First-principles data

GFN1-xTB (tight binding) predicts that rock salt InN has a bulk modulus K of 125 GPa. Measurements on it find a bulk modulus of 170 GPa.
SevenNet-0 (machine-learned potential) predicts that hexagonal NbMoRh6 (P-6m2) has a bulk modulus K of 244 GPa.
PBEsol predicts that BaCaZr2O6 (P4/mmm) has a bulk modulus K of 164 GPa.
SevenNet-0 (machine-learned potential) gives trigonal Cd2HgZnSe4 (P3m1) a bulk modulus K of 45 GPa.
r2SCAN+D4 gives cubic MgO (F-43m) a bulk modulus K of 131 GPa. When MgO (phase not stated) is measured, the bulk modulus is 160 GPa (single crystal, adiabatic, Birch-Murnaghan fit, shock-wave Hugoniot).
EAM (force field) predicts that rhombohedral TiCoAl2 (R3m) (remark: doubtful: it relaxed to a cell whose proportions differ from the given one's by over 8%) has a bulk modulus K of 91 GPa.
PET-MAD-S 1.6 (machine-learned potential) predicts that Ti3MoSi4 (Pm) has a bulk modulus K of 156 GPa.
MACE-MPA-0 (machine-learned potential) gives B4 MgS a bulk modulus K of 55 GPa. Experiment gives MgS (Fm-3m) a bulk modulus of 78.9 GPa (powder, high-pressure equation of state).